orthorhombic ordered Sn₀.₁Ge₀.₃Si₀.₆ in Imm2 by MACE-MPA-0 (machine-learned potential) => θD from the mean sound velocity 355.9 K
hexagonal Mo₄GaPbC₂ in P6̄m2 by PET-MAD-S 1.6 (machine-learned potential) => lowest zone-center optical phonon frequency (negative if imaginary) 60.05 cm^-1
fcc Kr by rVV10 => conduction-band effective mass 0.43 mₑ; vs experiment: electron mass 0.5 m_e (solid, from Wannier series of methyl iodide impurity, impurity absorption spectra)
rhombohedral MgFeC₂O₆ in R3̄ by MACE-MPA-0 (machine-learned potential) => polycrystalline shear modulus in the Voigt-Reuss-Hill approximation 46.08 GPa, Hill Young's modulus EH 120.9 GPa, elastic stiffness constant C11 207.0 GPa, elastic stiffness constant C12 95.35 GPa, elastic stiffness constant C13 60.44 GPa, elastic stiffness constant C33 144.8 GPa
A15 Nb₃Rh by DFT-r2SCAN => bulk modulus B0 215 GPa
tetragonal ordered Mg₀.₄Hg₀.₆Te in I4̄m2, (001) in-plane biaxial strain of +1.6%, no out-of-plane cell relaxation by DFT-PBEsol => strain energy 4.456 meV atom⁻¹, average in-plane stress (tensile positive) 1.272 GPa
AlSBr in R3m by RPA@r2SCAN => total-energy difference E − E_P21/m -2.17 meV atom⁻¹
tetragonal Co₂FeB₂ in P4/mbm by OFR2 => density of electronic states g(E) within roughly 0.2 eV on either side of the Fermi level 0.927 states/eV per atom, electron spin polarization in an energy window around EF -26.61 %, largest on-site spin moment 1.982 μ_B
tetragonal MnFeCoPt in I4̄m2, cell parameters taken from MnFeCoNi by TM => theoretical band gap 0.0 eV
orthorhombic CaZn₂O₃ in Immm, pressure: 20 GPa by optB88-vdW => theoretical band gap 1.7 eV
orthorhombic Li₂SiO₃ in Cmc2₁ by DFT-PBEsol => volume per atom 10 Å³ per atom; vs experiment: volume 9.84 Å³/atom (diffraction)
SrCa4Ag5 in P4/mmm, +0.5% biaxial strain in the (001) plane by HISS => theoretical band gap 0.0 eV
monoclinic LuV₂O₆ in C2/m by BEEF-vdW (remark: doubtful: it includes the strain energy of another functional's geometry) => formation energy -2.8 eV/atom
tetragonal BaCu₂P₂ in P4/nmm by DFT-PBEsol (remark: doubtful) => density of electronic states g(E) within roughly 0.2 eV on either side of the Fermi level 0.384 states/eV per atom
cubic HfPd₇ in Fm3̄m, pressure: 6 GPa by DFT-r2SCAN => density of electronic states g(E) within roughly 0.2 eV on either side of the Fermi level 0.783 states/eV per atom
tetragonal Co₄Pd₄PtRu₄ in I4/m by BEEF-vdW => net magnetization 0.6 Bohr magnetons per atom
cubic TaPtCoZn in F4̄3m by DFT-PBEsol (remark: not the ground state) => formation energy -0.3 eV/atom
tetragonal CsCu₂P in I4₁/amd, pressure: 1 GPa by PET-MAD-S 1.6 (machine-learned potential) => volume per atom 29 Å³ per atom
trigonal Li₂CdSTe in P3m1, (0001) in-plane biaxial strain of +4.5%, no out-of-plane cell relaxation by DFT (LDA) => conduction-band effective mass 0.13 mₑ
orthorhombic PbHg₃STe₃ in Pmm2 by DFT-PBEsol => density ρ 7.351 g/cm^3, mean NN distance 2.725 Å, a-axis length 4.675 Å, lattice parameter b 9.006 Å, unit cell dimension c 6.566 Å, ⟨dNN⟩ (Pb site, 4-fold coordination) 2.955 Å
cubic Fe₂CrMn in Fm3̄m by RPA@PBEsol (remark: doubtful: it includes the strain energy of another functional's geometry) => formation energy 0.1 eV/atom
tetragonal SiC in P4̄m2, (001) plane strained biaxially by +1% by DFT (LDA) => volume per atom 11 Å³ per atom; vs experiment: unstrained SiC (R3m): volume 10.36 Å³/atom (diffraction)
rhombohedral ordered Ga₀.₂₅Al₀.₇₅P₀.₇₅Sb₀.₂₅ in R3m by GFN1-xTB (tight binding) => polycrystalline shear modulus in the Voigt-Reuss-Hill approximation 30.19 GPa, Hill Young's modulus EH 79.33 GPa, elastic stiffness constant C11 117.1 GPa, elastic stiffness constant C12 51.92 GPa, elastic stiffness constant C13 44.48 GPa, elastic stiffness constant C33 123.2 GPa
rhombohedral In₃Al₂N₂As₃ in R3m, (0001) plane strained biaxially by +1.2% by DFT-r2SCAN => volume per atom 21 Å³ per atom